| compound | space group | case | functional | remark | result | measured |
|---|---|---|---|---|---|---|
| orthorhombic Sc2InN3 (scandium indium nitride) | Pmmm, no. 47 | neutral scandium-on-indium antisite defect, 48-atom cell | DD-PBE0 | - | calculated widest DOS gap near the Fermi level E_F 1.556 eV; calculated gap between the highest occupied and lowest unoccupied levels 1.556 eV | - |
| rhombohedral MgIn2HfO6 (magnesium indium hafnium oxide) | R3, no. 146 | neutral hydrogen at an interstitial site, 40-atom cell | HLE16 | - | calculated widest DOS gap near the Fermi level E_F 3.398 eV; calculated gap between the highest occupied and lowest unoccupied levels 0.000 eV | - |
| triclinic Pb3Bi2S6 (lead bismuth sulfide) | P-1, no. 2 | neutral sulfur-site vacancy (site 7 of 7), 44-atom cell | r2SCANh | - | calculated widest DOS gap near the Fermi level E_F 0.879 eV; calculated gap between the highest occupied and lowest unoccupied levels 0.879 eV | - |
| monoclinic CoGeLi2S4 | Pc, no. 7 | - | HSE06 hybrid DFT | - | calculated widest DOS gap near the Fermi level E_F 2.858 eV; calculated gap between the highest occupied and lowest unoccupied levels 2.858 eV; largest local spin magnetic moment μ_spin 2.545 μ_B | - |
| orthorhombic GeSe4Sn3 | Pmn21, no. 31 | substitutional phosphorus impurity at the selenium site (site 2 of 3), 1 in 16 | r2SCAN meta-GGA | - | calculated widest DOS gap near the Fermi level E_F 0.268 eV; calculated gap between the highest occupied and lowest unoccupied levels 0.000 eV | - |
| monoclinic Mg4O8SiSn | C2/m, no. 12 | neutral silicon interstitial, 28-atom cell | HSE06 hybrid DFT | - | calculated widest DOS gap near the Fermi level E_F 1.821 eV; calculated gap between the highest occupied and lowest unoccupied levels 1.821 eV | - |
| trigonal Bi2ClISe2 | P3m1, no. 156 | substitutional magnesium impurity at the bismuth site (6-fold site), 1 in 8 | HSE06+D3(BJ) | - | calculated widest DOS gap near the Fermi level E_F 2.048 eV; calculated gap between the highest occupied and lowest unoccupied levels 0.000 eV | - |
| rhombohedral GaAlSe3 (gallium aluminum selenide) | R3c, no. 161 | neutral gallium-on-aluminum antisite defect, 30-atom cell | HSE06 hybrid DFT | - | calculated widest DOS gap near the Fermi level E_F 0.765 eV; calculated gap between the highest occupied and lowest unoccupied levels 0.765 eV | - |
| AgHg2InS4 | Cm | Sb substituting for Hg (site 1 of 2), 1 in 8 | TM | - | calculated widest DOS gap near the Fermi level E_F 0.257 eV; calculated gap between the highest occupied and lowest unoccupied levels 0.000 eV | - |
| monoclinic Ag4Ge2HgS7 | Cc, no. 9 | substitutional silicon impurity at the germanium site (site 1 of 2), 1 in 4 | DD-r2SCANH | - | calculated widest DOS gap near the Fermi level E_F 1.852 eV; calculated gap between the highest occupied and lowest unoccupied levels 1.852 eV | - |
| cubic intermetallic SrCaAgBi | F-43m, no. 216 | substitutional copper impurity at the silver site, 1 in 8 | HSE06 hybrid DFT | doubtful | calculated widest DOS gap near the Fermi level E_F 0.507 eV; calculated gap between the highest occupied and lowest unoccupied levels 0.507 eV | - |
| tetragonal InGa2AlSb4 (indium gallium aluminum antimonide) | P-42m, no. 111 | substitutional mercury impurity at the gallium site, 1 in 8 | r2SCAN+rVV10 | - | calculated widest DOS gap near the Fermi level E_F 0.435 eV; calculated gap between the highest occupied and lowest unoccupied levels 0.000 eV | - |
| tetragonal K3VO8 (potassium vanadium oxide) | I-42m, no. 121 | substitutional tantalum impurity at the vanadium site, 1 in 4 | DD-PBE0 | doubtful | calculated widest DOS gap near the Fermi level E_F 5.118 eV | - |
| monoclinic Ca2HfPbO6 (calcium hafnium lead oxide) | P21/c, no. 14 | - | r2SCAN meta-GGA | - | calculated widest DOS gap near the Fermi level E_F 2.944 eV; calculated gap between the highest occupied and lowest unoccupied levels 2.944 eV | - |
| monoclinic PtS2Se2Ti | Pm, no. 6 | neutral sulfur-site vacancy (next to 1 Pt and 2 Ti), 24-atom cell | MS-PBEl | doubtful: the cells may differ in a second way, such as a distortion that only some of them made, so their differences needn't come from the stated change | calculated widest DOS gap near the Fermi level E_F 0.428 eV; calculated gap between the highest occupied and lowest unoccupied levels 0.428 eV | - |
| trigonal MgSeTe5Zn5 | P3m1, no. 156 | neutral zinc interstitial, 36-atom cell | HSE06 hybrid DFT | - | calculated widest DOS gap near the Fermi level E_F 1.811 eV; calculated gap between the highest occupied and lowest unoccupied levels 1.811 eV | - |
| tetragonal Al2CO (aluminum monoxycarbide) | P-4m2, no. 115 | substitutional silicon impurity at the carbon site, 1 in 8 | HSE06 hybrid DFT | - | calculated widest DOS gap near the Fermi level E_F 1.024 eV; calculated gap between the highest occupied and lowest unoccupied levels 1.024 eV | - |
| rhombohedral CsRb4I5 (cesium rubidium iodide) | R-3m, no. 166 | - | r2SCAN+D3(BJ)-ATM | - | calculated widest DOS gap near the Fermi level E_F 4.437 eV; calculated gap between the highest occupied and lowest unoccupied levels 4.437 eV | - |
| orthorhombic AlGa3PSb3 | Amm2, no. 38 | substitutional selenium impurity at the antimony site (next to 4 Ga), 1 in 12 | HSE06 hybrid DFT | - | calculated widest DOS gap near the Fermi level E_F 0.532 eV; calculated gap between the highest occupied and lowest unoccupied levels 0.000 eV | - |
| cubic WO3 (tungsten(VI) oxide) | Pm-3m, no. 221 | substitutional platinum impurity at the tungsten site, 11.1% Pt | r2SCAN meta-GGA | - | calculated widest DOS gap near the Fermi level E_F 1.946 eV; calculated gap between the highest occupied and lowest unoccupied levels 0.000 eV | undoped WO3 (phase not stated): band gap = 2.8 eV (indirect, approximate) |
| orthorhombic Mg2PbSnSe4 (magnesium lead tin selenide) | Pmm2, no. 25 | neutral selenium-site vacancy (site 2 of 4), 32-atom cell | rVV10 | - | calculated widest DOS gap near the Fermi level E_F 0.371 eV; calculated gap between the highest occupied and lowest unoccupied levels 0.371 eV | - |
| Bi2GeO5 | Cm | Cl substituting for O (site 3 of 4), 1 in 20 | DFT (PBEsol) | - | calculated widest DOS gap near the Fermi level E_F 1.905 eV; calculated gap between the highest occupied and lowest unoccupied levels 0.000 eV | Bi2GeO5 (orthorhombic, Cmc21): optical gap = 3.35 eV (powder, nanostructure, from absorption edge near 370 nm, nanosheet microflowers, UV-vis diffuse reflectance) |
| orthorhombic beryllium silicon nitride | Pna21, no. 33 | substitutional arsenic impurity at the nitrogen site (site 2 of 2), 1 in 32 | HSE06 hybrid DFT | - | calculated widest DOS gap near the Fermi level E_F 4.862 eV; calculated gap between the highest occupied and lowest unoccupied levels 4.862 eV | - |
| monoclinic SO3 (sulphur trioxide) | P21/c, no. 14 | substitutional nickel impurity at the sulfur site, 1 in 8 | r2SCAN meta-GGA | - | calculated widest DOS gap near the Fermi level E_F 4.030 eV; calculated gap between the highest occupied and lowest unoccupied levels 0.897 eV | - |
| orthorhombic Al2As4In3P | Imm2, no. 44 | - | HSE12 | - | calculated widest DOS gap near the Fermi level E_F 1.711 eV; calculated gap between the highest occupied and lowest unoccupied levels 1.711 eV | - |
| CsRbLa2O4 | P-6m2 | neutral Rb-on-Cs antisite, 32-atom cell | HSE06 hybrid DFT | - | calculated widest DOS gap near the Fermi level E_F 4.405 eV; calculated gap between the highest occupied and lowest unoccupied levels 4.405 eV | - |
| hexagonal MoSe2Te6W3 | P-6m2, no. 187 | neutral selenium-on-tellurium antisite defect (site 1 of 3), 36-atom cell | vdW-DF3-opt2 | - | calculated widest DOS gap near the Fermi level E_F 0.399 eV; calculated gap between the highest occupied and lowest unoccupied levels 0.399 eV | - |
| orthorhombic Mg2SiO4 (magnesium orthosilicate) | Cmc21, no. 36 | - | r2SCAN0 | - | calculated widest DOS gap near the Fermi level E_F 8.127 eV; calculated gap between the highest occupied and lowest unoccupied levels 8.127 eV | Mg2SiO4 (forsterite, Pnma): band gap = 8.7 eV (300 K, normal-incidence specular reflectance) |
| tetragonal As2CdLa2O2Zn | P-4m2, no. 115 | - | GW (G0W0@r2SCAN) | - | calculated widest DOS gap near the Fermi level E_F 1.760 eV; calculated gap between the highest occupied and lowest unoccupied levels 1.760 eV | - |
| monoclinic Al3B4GaN8 | Cm, no. 8 | - | DD-RSH-CAM | - | calculated widest DOS gap near the Fermi level E_F 6.273 eV; calculated gap between the highest occupied and lowest unoccupied levels 6.273 eV | - |
| delafossite copper gallium oxide | R-3m, no. 166 | substitutional vanadium impurity at the gallium site, 14.3% V | DFT (PBEsol) | doubtful | calculated widest DOS gap near the Fermi level E_F 0.704 eV | undoped CuGaO2 (R-3m): band gap = 2.55 eV (powder, optical absorption) |
| NaAlPH | P63mc | neutral O interstitial, 72-atom cell | r2SCAN+D3(BJ) | - | calculated widest DOS gap near the Fermi level E_F 2.777 eV; calculated gap between the highest occupied and lowest unoccupied levels 2.777 eV | - |